When Zn$_2$Cu$_2$Ca$_3$P$_4$ (P$\bar{3}$m1, No. 164) (ε_[0001] = -1.5%, uniaxial) is calculated with r2SCAN, the volume is 18.4 Å³/atom. Measurements on unstrained Zn2Cu2Ca3P4 (P-3m1) find a volume of 18.71 Å³/atom (diffraction).